{"compound": "ordered K1.5Na0.5SeO3", "space_group": "P-3, trigonal", "method": "SevenNet-l3i5 (machine-learned potential)", "volume per atom [Å³ per atom]": 18.2}
{"compound": "ordered Cs0.5Rb0.5Ti2CP", "space_group": "I4mm, tetragonal", "method": "DFT (PBE)", "volume per atom [Å³ per atom]": 24.5}
{"compound": "A15 triniobium aluminide", "space_group": "Pm-3n, cubic", "method": "PW91", "volume per atom [Å³ per atom]": 17.5}
{"compound": "zinc-blende InSb", "space_group": "F-43m", "method": "PET-OMat-S+D3(BJ) (machine-learned potential)", "volume per atom [Å³ per atom]": 35.2, "lab value": "volume = 33.85 Å³/atom (diffraction)"}
{"compound": "AlIn2GaAs4", "space_group": "P-42m", "method": "DFT (PBE)", "volume per atom [Å³ per atom]": 26.5}
{"compound": "chalcopyrite MgSnP2", "method": "SevenNet-0+D3(BJ) (machine-learned potential)", "volume per atom [Å³ per atom]": 24.6}
{"compound": "MoAl5", "space_group": "P6322, hexagonal", "method": "DFT (PBE)", "volume per atom [Å³ per atom]": 15.5, "lab value": "volume = 15.43 Å³/atom (diffraction)"}
{"compound": "ScYAlN3", "space_group": "P3m1, trigonal", "method": "PET-OMAD-S (machine-learned potential)", "volume per atom [Å³ per atom]": 11.2}
{"compound": "Cd8Zn4SeS7Te4", "space_group": "P1, triclinic", "method": "PET-MAD-S 1.6 (machine-learned potential)", "volume per atom [Å³ per atom]": 26.5}
{"compound": "Bi2NbVO8", "space_group": "I-4m2, tetragonal", "method": "DFT (PBEsol)", "volume per atom [Å³ per atom]": 14.9}
{"compound": "ordered ZnS0.5Se0.5", "space_group": "P-4m2, tetragonal", "method": "DFT (PBEsol)", "volume per atom [Å³ per atom]": 20.7}
{"compound": "Li3Ag", "space_group": "Fm-3m, cubic", "method": "DFT (r2SCAN)", "volume per atom [Å³ per atom]": 16.9}
{"compound": "BeHgZn2Se2Te2", "space_group": "Pmm2, orthorhombic", "method": "PET-OMat-S+D3(BJ) (machine-learned potential)", "volume per atom [Å³ per atom]": 25.1}
{"compound": "TiNbO4", "space_group": "Cmmm", "method": "DFT (PBEsol)", "volume per atom [Å³ per atom]": 11.0}
{"compound": "Si (silicon)", "method": "MACE-MPA-0 (machine-learned potential)", "volume per atom [Å³ per atom]": 20.4, "lab value": "volume = 20.02 Å³/atom (diffraction)"}
{"compound": "CSi3", "space_group": "P3m1", "method": "DFT (PBEsol)", "volume per atom [Å³ per atom]": 14.5}
{"compound": "211 MAX phase vanadium aluminum carbide", "method": "DFT (PBEsol)", "volume per atom [Å³ per atom]": 11.7}
{"compound": "L12 Ag3Au", "method": "PW91", "volume per atom [Å³ per atom]": 18.1}
{"compound": "GaTe", "space_group": "R3m", "method": "r²SCAN+D3(BJ)", "volume per atom [Å³ per atom]": 30.4, "lab value": "GaTe (C2/m): volume = 29.94 Å³/atom (diffraction)"}
{"compound": "ZrSn3Se7S", "space_group": "Cm, monoclinic", "method": "PET-MAD-S 1.6+D3(BJ) (machine-learned potential)", "volume per atom [Å³ per atom]": 25.7}
{"compound": "ordered In0.5Al0.5Sb0.5As0.5", "space_group": "P3m1, trigonal", "method": "DFT (PBEsol)", "volume per atom [Å³ per atom]": 28.6}
{"compound": "Li3Bi", "space_group": "P63/mmc", "method": "PBE+D3(BJ)", "volume per atom [Å³ per atom]": 19.4}
{"compound": "Gd2BiO2", "space_group": "I4/mmm", "method": "DFT (PBEsol)", "volume per atom [Å³ per atom]": 20.2}
{"compound": "BiSbSeTe2", "space_group": "R3m", "method": "DFT (LDA)", "volume per atom [Å³ per atom]": 30.1}